- InSbTe2 (space group R3m), (11-20) surface plane, 4.3 Å film: DFT (r2SCAN) electron affinity 3.49 eV
- MnP-type MoAs (space group Pnma): hybrid DFT (HSE06) elastic Debye temperature 442.0 K
- rocksalt strontium polonide: PET-MAD-S 1.6 (machine-learned potential) volume 39.6 Å³ per atom [measured: volume 39.23 Å³/atom (diffraction)]
- RbVBr3 (space group P63/mmc), (10-10) surface, 6.3 Å film: DFT (PBEsol) ionization potential 2.59 eV
- Ti8Ta (space group I4/mmm): vdW-DF-C09 (remark: doubtful: it includes the strain energy of another functional's geometry) formation energy 0.09 eV per atom
- TaW2Mo, (010) surface slab, about 11 Å thick (on the ordered crystal's own axes), with Ru for the outermost Mo: DFT (r2SCAN) density of states within about 0.2 eV of the Fermi level 0.560 states/eV per atom
- Mg2Au3Bi (space group P4/mmm), (110) surface plane, 9.4 Å film: hybrid DFT (HSE06) work function 4.10 eV
- CoRuPt2Ni3 (space group Imm2): PET-OMat-S (machine-learned potential) volume 12.8 Å³ per atom
- Sr2GeO4 (space group Ama2), La substituting for Sr (15-fold site), 1 in 8: r2SCAN+rVV10 net spin moment of the cell 1 μB, largest spin moment on one atom 0.168 μB
- Cs2SiH6 (space group Fm-3m), (110) surface plane, 8.9 Å film: DFT (r2SCAN) electron affinity 1.66 eV
- TiRhPtZn (space group I-4m2), (100) surface, 6.0 Å film: HISS calculated band gap 0.00 eV
- BaCuSb (space group P6_3/mmc): hybrid DFT (HSE06) calculated band gap 0.19 eV
- hafnium ditelluride (space group P6_3mc), neutral Hf_i defect, 24-atom cell: r2SCAN+D3(BJ) density of states within about 0.4 eV of the Fermi level 0.413 states/eV per atom
- CaLaCo4 (space group F-43m), neutral V_Ca defect, 24-atom cell: r2SCAN+rVV10 density of states within about 0.4 eV of the Fermi level 0.811 states/eV per atom, spin polarisation near the Fermi level -65.68 %, net spin moment of the cell 20.49 μB, largest spin moment on one atom 1.889 μB
- CaAgGe2 (space group Pnma): DFT (PBEsol) formation energy -0.40 eV per atom
- ordered InP0.5As0.25Sb0.25 (space group I-42m), Si_As defect, 1 in 4: mBEEF substitution energy 1.68 eV
- monoclinic yttrium(III) oxide, H_O defect (site 5 of 5), 1 in 18: hybrid DFT (HSE06) calculated widest gap near the Fermi level 4.215 eV, calculated gap between filled and empty levels 1.212 eV, net spin moment of the cell 1 μB, largest spin moment on one atom 0.038 μB [measured: undoped Y2O3 (Ia-3): band gap 5.5 eV]
- NaMg2AlS4 (space group I-42m): BLYP (remark: doubtful: it includes the strain energy of another functional's geometry) formation energy -1.50 eV per atom
- Zr5Te6 (space group P-3m1): DFT (r2SCAN) lattice constant a 11.82 Å, lattice constant c 7.144 Å
- BaAu2Sn (space group P6_3/mmc): DFT (r2SCAN) lattice constant a 4.767 Å, lattice constant c 11.32 Å
- Hf4ZnGa (space group P4/mcc), (101) surface, 8.1 Å film: hybrid DFT (HSE06) (remark: doubtful: it includes the strain energy of another functional's geometry) surface energy 1.86 J/m²
- MgCd5STe5 (space group P3m1), Cl_S defect, 1 in 4: DFT (PBEsol) (remark: doubtful: the moment doesn't fit the electron count, so bands are partly filled on this k-mesh) calculated widest gap near the Fermi level 0.589 eV, calculated gap between filled and empty levels 0.000 eV
- BaRhPt2Ga4 (space group R-3m), Pd_Rh defect, 1 in 4: DFT (LDA) density of states within about 0.4 eV of the Fermi level 0.406 states/eV per atom
- ordered W0.5Mo0.5S0.5Se1.5 (space group P2_1/m), 2D sheet, 1 layer: DFT (LDA) (remark: doubtful: it includes the strain energy of another functional's geometry) formation energy -0.72 eV per atom
- Cd3Zn3Te4Se2 (space group Cm): DFT (PBEsol) mean electron effective mass 0.06 electron masses
- CoPd6Sb (space group P4/mmm): PBEsol+DMFT largest lasting moment of a d shell in the paramagnet 1.915 μB, largest instantaneous moment of a d shell 2.013 μB
- BaIn2S2Se2 (space group Cccm), P substituting for S, 1 in 8: hybrid DFT (HSE06) substitution energy 2.50 eV
- RuRh4Pt4 (space group I4/mmm): PET-OMat-S (machine-learned potential) elastic constant C44 130.5 GPa, Poisson's ratio (Hill average) 0.305, longitudinal speed of sound in a polycrystal 4.913 km/s, transverse speed of sound in a polycrystal 2.601 km/s, elastic Debye temperature 353.3 K
- Mg3Y3PdCuAl (space group P3), neutral V_Y defect, 27-atom cell, from the pure elements: DFT (PBEsol) formation energy 2.71 eV
- Cd2HgO3 (space group R-3m), (10-10) surface, 5.9 Å film: HLE17 electron affinity 5.86 eV
- Ca3Cu6As3SbP2 (space group P31m): hybrid DFT (HSE06) density of states within about 0.4 eV of the Fermi level 0.501 states/eV per atom
- CoNi2CuAl4 (space group R-3m): DFT (PBEsol) density of states within about 0.4 eV of the Fermi level 0.383 states/eV per atom